Computed values

In the lab, Ba2CoMoO6 (Fm-3m) shows a volume of 13.22 Å³/atom (diffraction). We ran PET-OMat-S (machine-learned potential) on double perovskite Ba2CoMoO6 and found that its average volume per atom is 14 Å³ per atom.
When EuHo2SSe3 (space group Pnma, orthorhombic) is calculated with PBE+U, the ΔHf is -2.3 eV per atom.